First-principles data

Compound; Symmetry; System; Functional; Remark; Result; observed
(111) ordered Hf0.5Zr0.5Zn surface; Fm-3m, No. 225; -; DFT-r2SCAN; -; surface energy 2.0 J/m²; -
(312) AgCu2GeTe4 surface; I-42m, No. 121; -; r2SCAN+rVV10; perhaps lowered by a distortion; surface energy 0.6 J/m²; -
(001) Ga2Ge3Sc3 surface; Cmcm, No. 63; -; DFT-r2SCAN; -; work function 4.7 eV; -
NbRe; Cmmm, No. 65; Fe in dilute solid solution; DFT-r2SCAN; -; "heat of solution of Fe 0.54 eV; heat of solution of Fe at saturation 0.54 eV; change of volume by one atom of Fe -1.7 Å³"; -
SbSe2; C2/m; -; DFT-HSE06; -; calculated band gap 1.2 eV; -
(105) Ir3MoTi4 surface; I4/mmm, No. 139; -; DFT-r2SCAN; -; surface energy 2.7 J/m²; -
(11-22) Mn2Zr surface; P63/mmc, No. 194; -; DFT-r2SCAN; -; work function 3.9 eV; -
pyrochlore Lu2Ge2O7; Fd-3m; (110) surface; DFT-r2SCAN; may be polar; surface energy 1.8 J/m²; -
(100) CaIr4Y surface; F-43m, No. 216; -; DFT-r2SCAN; -; surface energy 2.0 J/m²; -
In3AsS2; Immm; neutral S vacancy; DFT-r2SCAN; -; change of the net moment by a vacancy 0.00 μB; -
Ba2SnTe3; C2/c, No. 15; neutral tellurium vacancy defect, tellurium-rich environment; r2SCAN+rVV10; -; defect formation energy 3.4 eV; -
Ag2Cs2Te4Zr; C222, No. 21; -; DFT-HSE06; -; calculated least direct gap 2.32 eV; -
Cl6Li3Lu; C2, No. 5; -; DFT-r2SCAN; -; volume 22 Å³ per atom; -
As2FeTi3; P-4m2, No. 115; -; DFT-r2SCAN; -; net moment 0.0 μB per atom; -
Be7Cd24MgO32; Cm, No. 8; -; DFT-HSE06; -; net moment 0.0 μB per atom; -
KNaSe; Pnma; -; r2SCAN+rVV10; -; volume 27 Å³ per atom; volume 28.00 Å³/atom (diffraction)